Simulation summary

When TaNb2WCo8 (P3m1) is calculated with MACE-MPA-0 (machine-learned potential), the lowest optical phonon frequency at Γ (imaginary shown as negative) is 72.02 1/cm.
When LaFe4Al8 (I4/mmm) (at 5 GPa) is calculated with HISS, the DOS within ~0.4 eV of EF is 0.257 states/eV per atom, the spin polarization P close to the Fermi level is -17.76 % and the highest spin magnetic moment among all atomic sites is 2.761 Bohr magnetons.
When NaMoGa2F6 (Fm-3m) is calculated with PBEsol+DMFT, the largest long-lived d-shell local moment in the paramagnetic state is 2.850 Bohr magnetons and the largest instantaneous d-shell magnetic moment is 2.950 Bohr magnetons.
When HfZr2S5Te (P1, #1) ((001) in-plane biaxial strain of +2%, no out-of-plane cell relaxation) is calculated with LDA, the theoretical minimum direct energy gap is 1.124 eV.
Experiment gives Cl (Cmce) a = 6.29, b = 4.5, c = 8.21 Å (diffraction, on the paper's own axes). Experiment gives Cl2 (orthorhombic, Cmce) at ambient pressure a density of 2.03 g/cm³. When Cl (Cmce, #64) (P = 1.5 GPa) is calculated with HSE06+D3, the a is 6.209 Å, the cell parameter along the b axis is 4.142 Å, the c-axis length is 8.097 Å, the ρ_calc is 2.262 g cm⁻³, the mean nearest-neighbour (NN) spacing is 1.970 Å and the shortest Cl nearest-neighbour distance is 1.970 Å.
We ran revTPSS on LaCu6As2 (lanthanum copper arsenide) (P4/mmm, #123) (remark: doubtful: it includes the strain energy of another functional's geometry) and found that its formation energy is -0.35 eV per atom.
When AuMnS2 (gold manganese sulfide) (P2/c, #13) is calculated with PET-OMat-S (machine-learned potential), the bulk modulus B is 78 GPa.
We ran PBEsol on ordered Sn3Te0.5Se0.5 (Pmm2, #25) (biaxially strained by -0.8% in the (010) plane) (remark: doubtful) and found that its DOS within ~0.4 eV of EF is 0.406 states/eV per atom and its E(ε) − E(0) is 1.781 meV per atom.